Computed values

Experiment gives SmCuO2 (R-3m) a volume of 16.51 Å³/atom (diffraction). According to r2SCAN, delafossite SmCuO₂ has a volume per atom of 16.5 Å³/atom.
At the PBEsol level, Si with 1 Al, 1 H and 1 extra Si added (charge state +2, configuration 833735) shows an energy relative to the starting structure of 1.04 eV.